DFT results

LDA gives SnSi4Ge5 (No. 82) an elastic constant C13 of 53.09 GPa, an elastic constant C33 of 132.0 GPa, an elastic constant C44 of 65.03 GPa, a ν_VRH of 0.226 and an estimated Vickers hardness (empirical correlation) of 8.008 GPa.
PET-OMAD-S+D3(BJ) (machine-learned potential) predicts that a 2D sheet of P-copper tungsten sulfide (2 layers) has an energy of cleavage of 0.59 J m⁻².
PBE predicts that MgSn3O4 (No. 11) (remark: doubtful: it includes the strain energy of another functional's geometry) has a formation energy from the elements of -1.52 eV per atom.
r2SCAN predicts that a sheet of TiOCl (Pmmn) (2 layers) has a density of electronic states g(E) within roughly 0.2 eV on either side of the Fermi level of 0.506 states/eV per atom.
PBEsol gives RuCoZnGe (No. 216) a minimum optical phonon frequency ω_min at the Γ point (imaginary modes negative) of 176.7 cm^-1.
LDA gives Sn2Ge2SSe3 (Pm) a directional harmonic mean hole mass ⟨1/mh*⟩⁻¹ of 0.259 m0.
PBEsol gives Zr substituting for Ta in TaNbN2 (Imm2) (1 in 9) (remark: doubtful: it includes the strain energy of another functional's geometry) a substitution energy of -0.22 eV.
r2SCAN+D4 gives InGaS2 (No. 164) a computed minimum direct band gap of 1.443 eV.
r2SCAN+D3(BJ) predicts that a neutral Mo antisite on the Nb site in NbMoS2Se2 (No. 187) (24-atom cell) has a density of electronic states g(E) within roughly 0.4 eV on either side of the Fermi level of 0.417 states/eV per atom.
PET-MAD-S 1.6 (machine-learned potential) gives the neutral P vacancy (site 1 of 2) in In4P3As (No. 38) (32-atom cell, from the pure elements) an E_f of 2.55 eV.
PBEsol gives CaCuP (No. 194) (remark: doubtful) a density of electronic states g(E) within roughly 0.2 eV on either side of the Fermi level of 0.107 states/eV per atom.
r2SCAN gives Hf4NbC3N2 (Imm2) a cell length a of 3.239 angstrom, a cell length b of 4.536 angstrom, a unit-cell edge length c of 16.13 angstrom, a density of 12.20 g/cc, a mean nearest-neighbour (NN) spacing of 2.250 angstrom and an average distance from Hf to its 6 nearest neighbors of 2.278 angstrom.
PBE gives a Bi atom occupying a Sn lattice site (site 2 of 2) in Ag3Zn3Sn2 (No. 25) (1 in 8) a density of electronic states g(E) within roughly 0.4 eV on either side of the Fermi level of 0.314 states/eV per atom.
PBEsol gives β-tin-type indium antimonide (No. 119) a volume of 26.8 Å3/atom. Experiment gives InSb (F-43m) a volume of 33.98 Å³/atom (diffraction).
PBE gives a Ti atom occupying a W lattice site in WGeSi (No. 107) (1 in 9) a density of electronic states g(E) within roughly 0.4 eV on either side of the Fermi level of 0.262 states/eV per atom.
PET-MAD-S 1.6 (machine-learned potential) gives W6MoN7 (P-6m2) an elastic constant C44 of 86.94 GPa and a ν_VRH of 0.332.
HSE06@PBE predicts that the (100) surface of Ge4S3Se5 (C2) (10.2 Å film) has a computed band gap of 2.15 eV.
PBE+D3(BJ) gives a sheet of MoSSe (Pm) (2 layers) (remark: doubtful) a valence band maximum below the vacuum level of 5.23 eV.
PBEsol predicts that a Bi atom occupying an As lattice site (site 4 of 4) in GaAlAs2 (No. 8) (under -0.8% of biaxial strain in the (100) plane ({0001} on the underlying hexagonal axes), 1 in 16) has a cell length a of 15.04 angstrom, a cell length b of 3.983 angstrom, a unit-cell edge length c of 6.884 angstrom, a mean dopant-site bond length (CN = 4) of 2.619 angstrom and a ΔV_atom/V_atom of 0.996 %.
PBEsol predicts that a 2D sheet of 2H-molybdenum ditelluride (1 layer) has an electron effective mass m* of 0.56 m0.
PET-MAD-S 1.6 (machine-learned potential) gives a CrB-type zirconium monosilicide(010) slab (19.8 Å film) an E_surf of 2.02 J m⁻².
PBEsol predicts that a Hf atom occupying an Y lattice site (next to 1 Co) in Y2CoAgBi2 (No. 160) (1 in 8) has a computed HOMO-LUMO gap of 0.000 eV.
PBEsol predicts that a P atom occupying an O lattice site in rutile tin dioxide (1 in 16) has a substitution energy of 6.13 eV.
PBE+D3(BJ) gives a 2D sheet of CuInTe2 (copper indium telluride) (No. 115) (2 layers) a computed minimum direct band gap of 0.422 eV. Experiment gives bulk CuInTe2 (chalcopyrite, I-42d) a band gap of 0.95 eV (298 K).